Simulation summary

Task: estimate the r2SCAN+rVV10 result for Ca2CoO6Os in R-3, no. 148.
Answer: V/N 11.3 Å³/atom

Task: estimate the HSE06 result for α-lanthanum metaborate.
Answer: V/N 10.6 Å³/atom
When it is measured, the volume is 10.53 Å³/atom (diffraction).

Q: What does r²SCAN give for thallium(I) orthovanadate (Tl3VO4) in P213, no. 198?
A: The V/N is 19.3 Å³/atom.

Task: estimate the r²SCAN result for AsSiTa in P4/nmm, no. 129.
Answer: V/N 16.1 Å³/atom
As measured, it has a volume of 16.03 Å³/atom (diffraction).

Q: What does r2SCAN+rVV10 give for O6OsScSr2 double perovskite?
A: The V/N is 12.7 Å³/atom.

Q: What does r2SCAN+rVV10 give for Be2F5Na in P321, no. 150?
A: The V/N is 10.4 Å³/atom.

Q: What does r²SCAN give for Pt3Rb2S4 in Fddd, no. 70?
A: The V/N is 25.4 Å³/atom.
When Pt3Rb2S4 (Fmmm) is measured, the volume is 25.59 Å³/atom (diffraction).

Task: estimate the r²SCAN result for AlCrHgS4 in Imma, no. 74.
Answer: V/N 19.5 Å³/atom

Task: estimate the GGA-PBE result for TaCo3B2 in P6/mmm.
Answer: V/N 9.9 Å³/atom

Task: estimate the r2SCAN+rVV10 result for MoSeBr3 in C2/m.
Answer: V/N 26.4 Å³/atom

Q: What does r²SCAN give for BaH5IrSr in P4/nmm, no. 129?
A: The V/N is 15.2 Å³/atom.

Task: estimate the r2SCAN+U result for FeThI5Cl in P1.
Answer: V/N 43.5 Å³/atom

Q: What does r²SCAN give for Ba2MnO6Tc in Fm-3m, no. 225?
A: The V/N is 12.5 Å³/atom.

Q: What does r2SCAN+rVV10 give for AuK5Sb2 in R-3m, no. 166?
A: The V/N is 35.8 Å³/atom.

Task: estimate the r²SCAN result for In6Rh in Pmn21, no. 31.
Answer: V/N 24.2 Å³/atom

Q: What does r2SCAN+rVV10 give for palladium(II) chloride (PdCl2) in Imma, no. 74?
A: The V/N is 22.2 Å³/atom.
Experimentally, PdCl2 (Pnnm) has a volume of 23.33 Å³/atom (diffraction).